| Crystal | Symmetry | Method | E_f [eV atom⁻¹] | measured |
|---|---|---|---|---|
| cubic Sc₂TcBe | Fm3̄m | r²SCAN | -0.13 | - |
| monoclinic CaN₂ | C2/c | r²SCAN | -0.63 | - |
| CdI2-type GeI₂ | - | r2SCAN+rVV10 | -0.31 | formation enthalpy -77.83 kJ/mol (powder, 298 K, solution calorimetry) |
| Ni2Be2Al | I4/mmm | r²SCAN | -0.21 | - |
| trigonal Tl₂CdAs₂Te₅ | P3m1 | r2SCANh | -0.19 | - |
| trigonal Tl₃PO₄ | P3̄ | r2SCAN+rVV10 | -1.69 | - |
| orthorhombic CoCuAl₂ | Cmme | r²SCAN | -0.35 | - |
| LiInSiSe4 | P2221 | r2SCAN+rVV10 | -0.71 | - |